{"formula": "SrAg₂InGe", "sg": "Imm2", "xc": "HISS", "volume per atom [Å³ per atom]": 23.6}
{"formula": "LaMoNAs", "sg": "P4/nmm", "xc": "HSE06", "volume per atom [Å³ per atom]": 17.6}
{"formula": "ordered EuFe₂As₀.₅P₁.₅", "sg": "Amm2", "xc": "PBEsol", "volume per atom [Å³ per atom]": 14.7}
{"formula": "Cd₄SrO₅", "sg": "I4/m", "xc": "AM05", "volume per atom [Å³ per atom]": 13.8}
{"formula": "K₅AuI₄", "sg": "I4/mmm", "xc": "r2SCAN", "volume per atom [Å³ per atom]": 43.3}
{"formula": "Co₂RuSn", "sg": "Fm-3m", "xc": "r2SCAN", "volume per atom [Å³ per atom]": 14.0}
{"formula": "Ti₃NbZn₂", "sg": "P4/mmm", "xc": "PBEsol", "volume per atom [Å³ per atom]": 15.6}
{"formula": "Nb₅Ni", "sg": "Cmmm", "case": "under biaxial strain of -2% in the (001) plane", "expt.": "unstrained Nb5Ni (Fd-3m): volume 16.44 Å³/atom (diffraction)", "xc": "HSE06", "volume per atom [Å³ per atom]": 16.3}
{"formula": "Hg4SSeTe2", "sg": "I-42m", "xc": "PET-OMAD-S (machine-learned potential)", "volume per atom [Å³ per atom]": 30.7}
{"formula": "ZrV₃Ru₄", "sg": "P4/mmm", "xc": "r2SCAN", "remark": "doubtful", "volume per atom [Å³ per atom]": 14.6}
{"formula": "Ga2AlP2As", "sg": "Cm", "case": "+0.8% uniaxial strain along [100]", "xc": "PET-OMAD-S (machine-learned potential)", "volume per atom [Å³ per atom]": 21.1}
{"formula": "FeGa₂Si", "sg": "P6₃/mmc", "case": "under biaxial strain of -3.6% in the (0001) plane", "xc": "PBEsol", "volume per atom [Å³ per atom]": 12.8}
{"formula": "CdZn₂S₃", "sg": "P3m1", "case": "under biaxial strain of +1.6% in the (11-20) plane", "xc": "PET-OMAD-S (machine-learned potential)", "volume per atom [Å³ per atom]": 21.4}
{"formula": "MgZn₂Ga₃", "sg": "Cmmm", "xc": "r2SCAN", "volume per atom [Å³ per atom]": 16.6}
{"formula": "Ca2MgTe3", "sg": "P-3m1", "xc": "PET-OMAD-S (machine-learned potential)", "volume per atom [Å³ per atom]": 29.2}
{"formula": "ordered Cd₀.₈Hg₀.₂S₀.₂Te₀.₈", "sg": "R3m", "xc": "Stillinger-Weber (force field)", "volume per atom [Å³ per atom]": 31.9}
{"formula": "TiTa₂Si₂C₅", "sg": "P3m1", "xc": "AM05", "volume per atom [Å³ per atom]": 12.3}
{"formula": "Li2Mg2AlGaO6", "sg": "C2", "xc": "MACE-MPA-0 (machine-learned potential)", "volume per atom [Å³ per atom]": 8.9}
{"formula": "ordered InP₀.₂₅As₀.₂₅Sb₀.₅", "sg": "Amm2", "xc": "r2SCAN+SOC", "volume per atom [Å³ per atom]": 31.0}
{"formula": "Ti₃W₃Al₂C₄", "sg": "P3m1", "xc": "TPSS", "volume per atom [Å³ per atom]": 12.2}
{"formula": "NbSnS₄", "sg": "C2/m", "xc": "vdW-DF2", "volume per atom [Å³ per atom]": 24.5}
{"formula": "AuF₃", "sg": "R-3m", "xc": "HSE12", "volume per atom [Å³ per atom]": 17.6}
{"formula": "Mg₄ZnGa", "sg": "P4/mmm", "xc": "TM", "volume per atom [Å³ per atom]": 19.0}
{"formula": "Li₂HfWO₆", "sg": "R-3", "xc": "r2SCAN", "volume per atom [Å³ per atom]": 10.7}